InAlZnO₄ (space group R3m, no. 160); HSE06@PBE; calculated Eg: 3.72 eV
RuPdSi4 (space group R-3m); rSCAN (remark: doubtful); average DOS within approximately ±0.4 eV of the Fermi level: 0.336 states/eV per atom
K, film with its surfaces parallel to the (0001) planes, approx. thickness 8 Å, Cs instead of the outermost K; r²SCAN+D3(BJ); electron work function: 2.10 eV
Ta₂NbWMo₂ (space group Cmm2, no. 35), (010) facet, d_slab = 6.9 Å; r²SCAN+D3(BJ); calculated Eg: 0.00 eV
zinc blende GaP, (110) facet, d_slab = 11.7 Å; DFT-PBE; surface energy σ: 0.74 J/m2 [lab value: surface energy 0.94 J/m² ((110) face, fracture energy, fracture experiments)]
Au2In4AgSn3 (space group Amm2); DFT-PBEsol; E_form: -0.02 eV per atom
WAl₅ (space group P6₃22, no. 182), (101̄0) facet, d_slab = 4.3 Å; DFT-PBE; electron work function: 4.49 eV
PtO (space group P4₂/mmc, no. 131), (101) facet, d_slab = 5.3 Å; DFT-HSE06; calculated Eg: 0.00 eV [lab value: PtO (phase not stated): band gap 1.3 eV (anodic passive film on the metal)]
NiAl (space group P6/mmm, no. 191), (101̄1) facet, d_slab = 10.5 Å; DFT (LDA); electron work function: 4.49 eV [lab value: NiAl (Pm-3m): work function 4.8 eV (single crystal, (110) face)]
ordered ZnS₀.₂Se₀.₆Te₀.₂ (space group Imm2, no. 44); DFT-PBEsol; E_form: -0.62 eV per atom
W, film with its surfaces parallel to the (111) planes, thickness ≈ 7 Å; DFT (LDA); calculated Eg: 0.00 eV
Ge₃C (space group P3m1, no. 156), neutral Ge monovacancy (site 2 of 6), 32-atom cell, Ge-rich growth conditions; PET-OMat-S (machine-learned potential); formation energy E_f: 0.14 eV
CoPt₃Cu₂ (space group P3m1, no. 156), Pt-site Ir (next to 3 Co and 9 Pt), 8.33% Ir substitution; DFT-PBEsol; a-axis lattice constant: 2.676 Å; c-axis length: 12.84 Å; mean dopant-site bond length (CN = 12): 2.680 Å; change in average atomic volume: -0.390 %
Fe₆Sn₃SiGe₂ (space group P3m1, no. 156); LAK (remark: doubtful: it includes the strain energy of another functional's geometry); formation energy referenced to the P6̄m2 phases of Fe₂SnGe and Fe₂SnSi: -4.808 meV per atom
Sb₃GaSe₄Te₂ (space group Cm, no. 8), 2D sheet, 1-layer; rev-vdW-DF2; E_form: -0.17 eV per atom
Pb3SiC2, sheet; DFT-PBE (remark: doubtful); electron work function: 4.48 eV